Computed values

We ran PBE on Ru₃Ag (space group P4/mmm) and found that its DOS near EF (about ±0.2 eV) is 1.332 states/eV per atom and its average vF is 3.548 10⁵ m/s. We ran r2SCAN on TiWRhCu (space group P4mm) and found that its ρ is 11.52 g cm⁻³, its average nearest-neighbour interatomic distance is 2.606 Å, its lattice constant a is 3.134 Å, its c-axis lattice parameter is 5.843 Å and its mean bond length between the Rh site and its 14 nearest neighbours is 2.822 Å. We ran PBEsol on rock-salt sodium bromide (space group Fm3̄m) and found that its incompressibility is 21 GPa. In the lab, it shows a bulk modulus of 19.9 GPa (298 K). We ran PBE on AlB2-type niobium diboride (space group P6/mmm) and found that its computed bandgap is 0.00 eV. In the lab, it shows a band gap of 0 eV (AlB2 type, a metal, no gap). When ordered Mg₀.₅Zn₀.₅O (space group P3m1) is calculated with PBEsol, the lowest zone-center optical phonon frequency (negative if imaginary) is 131.1 cm-1, the mean phonon thermal conductivity κph at a temperature of 300 K is 41.33 W/m·K, the lattice thermal conductivity κ⊥ (normal to c) at room temperature is 45.78 W/m·K, the lattice thermal conductivity in the c direction at room temperature is 32.43 W/m·K and the Tr(κL)/3 at room temperature with zero isotopic mass variance is 45.00 W/m·K. When KTaO3 (space group Pm-3m) (+1.2% biaxial strain in the (001) plane) is calculated with r2SCAN, the ρ is 6.840 g cm⁻³, the average nearest-neighbour interatomic distance is 2.172 Å, the shortest Ta nearest-neighbour distance is 1.990 Å, the longest Ta–X distance (X = first-shell neighbor) is 2.022 Å and the strain component in the direction normal to (001) is -0.422 %. In the lab, unstrained KTaO3 (perovskite, Pm-3m) shows a density of 6.97 g/cm³. We ran revPBE on CaF2-type PtGa₂ and found that its DOS near EF (about ±0.2 eV) is 0.431 states/eV per atom, its average vF is 9.554 10⁵ m/s, its Hill-averaged shear modulus GH is 20.64 GPa, its polycrystalline Young's modulus (Hill) is 58.03 GPa, its elastic stiffness constant C11 is 124.2 GPa and its elastic stiffness constant C12 is 91.67 GPa. When cubic perovskite potassium magnesium fluoride is calculated with GW (G₀W₀@PBE), the computed bandgap is 11.41 eV. We ran PBEsol on WCu (space group P4/nmm) and found that its DOS near EF (about ±0.2 eV) is 0.541 states/eV per atom, its average vF is 3.934 10⁵ m/s, its Hill-averaged shear modulus GH is 69.97 GPa, its polycrystalline Young's modulus (Hill) is 190.3 GPa, its elastic stiffness constant C11 is 304.7 GPa and its elastic stiffness constant C12 is 225.3 GPa. We ran vdW-DF-cx on TaWN (space group P3m1) and found that its mean atomic volume is 12.8 Å³/atom. We ran PBEsol on Sc₃InB (space group Pm3̄m) (at the lattice parameters of Sc₃InN) and found that its average nearest-neighbour interatomic distance is 2.393 Å and its mean bond length between the B site and its 6 nearest neighbours is 2.210 Å. When HfTa2C3 (space group P-3m1) is calculated with PBEsol, the elastic stiffness constant C33 is 563.8 GPa, the elastic stiffness constant C44 is 259.7 GPa, the free-carrier plasma energy averaged over all directions is 6.188 eV, the Drude ħω_p (ab-plane component) is 6.225 eV, the bare c-axis plasma frequency ωp,c is 6.114 eV and the ρ × λ (directional average) is 10.57 10⁻¹⁶ Ω m². When Au2S (space group Pn-3m) (at 4 GPa) is calculated with PBE, the mean atomic volume is 24.4 Å³/atom. In experiments on Au2S (Pn-3m) at ambient pressure, the volume is 21.09 Å³/atom (diffraction). We ran PBEsol on ZnSiN₂ (zinc silicon nitride) (space group P3m1) ((0001) in-plane biaxial strain of -2%) and found that its hole effective mass (harmonic mean over directions) is 0.664 mₑ, its Hill-averaged shear modulus GH is 98.92 GPa, its polycrystalline Young's modulus (Hill) is 256.2 GPa, its elastic stiffness constant C11 is 356.8 GPa and its elastic stiffness constant C12 is 147.7 GPa. We ran PBEsol on hcp rhenium and found that its lattice constant a is 2.748 Å, its c-axis lattice parameter is 4.450 Å, its ρ is 21.24 g cm⁻³, its average nearest-neighbour interatomic distance is 2.733 Å and its shortest interatomic distance involving Re is 2.733 Å. Experiment gives Re (P63/mmc) a = 2.761, c = 4.458 Å (hcp, X-ray diffraction) and a density of 21.03 g/cm³ (hcp). We ran PBE+D4 on NaInO₂ (sodium indate) (space group R3̄m) (uniaxial [0001] strain of -1.5%) and found that its total energy per atom referenced to zero strain is 1.323 meV/atom and its uniaxial tensile stress (negative in compression) is -1.953 GPa. We ran r2SCAN on LiAsF₆ (lithium hexafluoroarsenate) (space group R3̄) (at the lattice parameters of LiPF₆) and found that its computed Eg (direct) is 6.394 eV. When HfWTiC₃ (space group P3m1) (at the lattice parameters of HfWVC₃) is calculated with PBEsol, the out-of-plane (c-axis) ρλ product is 14.94 10⁻¹⁶ Ω m². When NbSiC (space group P4/nmm) is calculated with PET-MAD-S 1.6 (machine-learned potential), the elastic stiffness constant C44 is 19.85 GPa and the νH is 0.358. When LuBi₂O₄Br (space group P4/mmm) is calculated with PBEsol, the lowest zone-center optical phonon frequency (negative if imaginary) is 58.59 cm-1, the mean phonon thermal conductivity κph at a temperature of 300 K is 6.341 W/m·K, the lattice thermal conductivity κ⊥ (normal to c) at room temperature is 8.801 W/m·K, the lattice thermal conductivity in the c direction at room temperature is 1.421 W/m·K and the Tr(κL)/3 at room temperature with zero isotopic mass variance is 6.360 W/m·K. We ran PBEsol on vacancy-ordered double perovskite rubidium hexachlorostannate (space group Fm3̄m) (remark: without LO-TO splitting) and found that its ω_max(Γ) is 302 cm-1. When it is measured, the highest zone-centre phonon is 318.2 cm⁻¹ (single crystal, 295 K, Raman). When SrB6 (space group Pm-3m) is calculated with PET-OMAD-S (machine-learned potential) (remark: without LO-TO splitting), the ω_max(Γ) is 1184 cm-1. We ran PBEsol on rutile germanium dioxide (P = 12 GPa) and found that its CBM effective mass is 0.26 mₑ. When YSc₃Ni₄Bi₄ (space group P4̄3m) is calculated with PET-OMAD-S (machine-learned potential), the mean atomic volume is 20.1 Å³/atom.